Simulation summary

Calculations on Ta₁₂Nb₁₂In₇C₁₂(0001) surface (#187) (slab: large) with RPBE yield an adsorption energy of CO by RPBE of -0.02 eV. With DFT-HSE06, we obtain for Tb₆NiBr₁₀ (#2) (remark: 4f levels left out) a theoretical least direct gap of 0.89 eV and a theoretical band gap with spin-orbit coupling of 0.79 eV. With the study of adsorption in HSE06 (starting from r2SCAN's structures), we obtain for AgFeS₂(100) surface (#122) an adsorption energy of CO by HSE06 of 0.06 eV. With evGW0 from r2SCAN, we obtain for Ag₂MgSiSe₃S (#8) a least direct gap by evGW0 of 2.42 eV. Calculations on ordered Na₀.₅Li₀.₅ZnAs (#122) with DFT-r2SCAN yield a theoretical band gap of 0.72 eV. With DFT-r2SCAN, we obtain for CoP (Pbca) a volume of 11.9 Å³ per atom. Experimentally, CoP (Pnma) has a volume of 11.66 Å³/atom (diffraction). With r2SCAN+U, we obtain for ordered Sr₀.₂₅Ca₀.₇₅Mn₂O₄ (#1) a bulk modulus of 137 GPa. With r2SCAN+rVV10, we obtain for BiGaHf₂Ti₄O₁₆ (#2) a density of 7.02 g/cm³, an energy above competing phases of 31 meV/atom and a cohesive energy of 6.51 eV/atom. With r2SCAN+rVV10, we obtain for the (310) surface of MgCd4Se5 (I-4) a surface energy of 0.63 J/m². With DFT-r2SCAN, we obtain for NiHf₂S₄ (#12) a density of 6.82 g/cm³, an energy above competing phases of 8 meV/atom and a cohesive energy of 5.71 eV/atom. Calculations on Sr8AlV3O16 (C2/m) with r2SCAN+U (remark: the magnetic order is undecided) yield a net magnetic moment of 0.07 μB per atom. With DFT-r2SCAN, we obtain for Rb₂WO₄(100) surface (#12) a surface energy of 0.23 J/m². With DFT-r2SCAN, we obtain for Pt₂MnAl(112) surface (#139) a work function of 4.77 eV. Calculations on Hf₃Pd₃Sb₄ (#220) with DFT-r2SCAN yield a bulk modulus of 128 GPa. With DFT-r2SCAN, we obtain for Zr₂MnIr₅B₂ (#127) a shear modulus of 117 GPa and a Young's modulus of 305 GPa. With DFT-r2SCAN, we obtain for TiRuTe(110) surface (#216) (remark: on (110), with the saddle 0.14 eV below the gas) a barrier to splitting gaseous H2 in r2SCAN of 0 eV. With HSE06, as a correction to r2SCAN+rVV10, we obtain for the (001) surface of Cd2GeS4 (I-4) (remark: about 0.8 eV more on a face of like energy) an ionisation energy by HSE06 at the most stable face of 6.40 eV and an electron affinity by HSE06 of 3.50 eV. With DFT-HSE06, we obtain for Sr₂ScTaSi₂O₁₀ (#2) an electronic permittivity of 3.29, a lowest optical vibration at Γ of 59 cm⁻¹ and a highest vibration at Γ, with the longitudinal shift of 1020 cm⁻¹. With DFT-HSE06, we obtain for H-type La₂Si₂O₇ a static dielectric constant of 14.1. Calculations on BeIn15As15Te (Cm) with HSEsol yield a net magnetic moment of 0.00 μB per atom. Calculations on NiCr₂O₄ (#74) with r2SCAN+U yield a bulk modulus of 192 GPa. In experiments on NiCr2O4 (I41/amd), the bulk modulus is 183 GPa (powder, 300 K, synchrotron XRD in helium-loaded diamond-anvil cell). With r2SCAN+rVV10, we obtain for KNaSn₂O₃ (#198) a volume of 18.3 Å³ per atom. With r2SCAN+rVV10, we obtain for As₂O₅(100) surface (#15) a surface energy of 0.93 J/m². Calculations on Bi11PtTa3MoO28 (P1) with DFT-r2SCAN yield a theoretical least direct gap of 1.13 eV and a theoretical band gap with spin-orbit coupling of 0.91 eV. Calculations on TiMo₂P(110) surface (#121) with DFT-r2SCAN yield a surface energy of 1.89 J/m². With DFT-r2SCAN, we obtain for NbSi2 (Fddd) a volume of 14.6 Å³ per atom. Experimentally, NbSi2 (P6222) has a volume of 14.60 Å³/atom (diffraction). With DFT-r2SCAN, we obtain for BaSr2Mn2O6(SeO3) (P21) a net magnetic moment of 0.00 μB per atom. Calculations on BeZnSi₂As₄ (#17) with DFT-HSE06 yield a theoretical least direct gap of 1.59 eV and a theoretical band gap with spin-orbit coupling of 1.49 eV. Calculations on Y₃CuSnS₇(101̄0) surface (#173) with DFT-r2SCAN yield a surface energy of 0.58 J/m². With r2SCAN+U+rVV10, we obtain for KCu₃O₄ (#65) a formation energy of -0.88 eV per atom. With r2SCAN+U, we obtain for SrV₄O₉ (#85) a theoretical least direct gap of 2.34 eV and a theoretical band gap with spin-orbit coupling of 2.34 eV. With DFT-r2SCAN, we obtain for Fe₃CoCu₂(001) surface (#51) a work function of 4.58 eV.